Computed values

compound; symmetry; case; method; remark; electron effective mass [electron masses]; experiment
monoclinic SrPb2O2Cl2; C2/m, monoclinic; atomically thin sheet, thickness 1 layer; r2SCAN+rVV10; -; 0.52; -
monoclinic Mg2VI6; C2/m, monoclinic; -; r2SCAN+D3(BJ); doubtful; 1.95; -
Ga3PAsSb; Cmc21; -; TASK; -; 0.18; -
monoclinic Pb8Cd2TeS3Se6; Pm, monoclinic; -; DFT-PBEsol; -; 0.19; -
monoclinic Ba3Sr2CaO6; C2, monoclinic; -; DFT-r2SCAN; doubtful; 0.54; -
Pt4SeS7; Pm; -; TM; doubtful; 0.57; -
tetragonal RbScO2; I-42d, tetragonal; -; SCAN+rVV10; -; 0.45; -
monoclinic ZrSn4S10; C2/m, monoclinic; atomically thin sheet, thickness 1 layer; HISS; -; 0.82; -
Mg2GaIn3O8; R3m; -; DFT-PBEsol; -; 0.21; -
rhombohedral ZnTe; R-3m, rhombohedral; -; DFT (LDA); -; 0.13; ZnTe (F-43m): electron mass 0.13 m_e
monoclinic Ga2Se5; C2/m, monoclinic; -; HSE06+D3(BJ); -; 0.20; -
trigonal LiBaAlF6; P312, trigonal; -; DFT-PBEsol; -; 0.57; -
monoclinic Ca4AlGa3As4O4; Cm, monoclinic; -; DFT-HSE06; -; 0.29; -
AgAu3Hg2O8; P-1; -; optB88-vdW; -; 1.40; -
monoclinic Rb3NbSeSTe2; Cm, monoclinic; -; DFT-PBEsol; -; 0.98; -
Cs2PbBr4; C2/m; -; r2SCAN+D3(BJ); doubtful; 0.71; -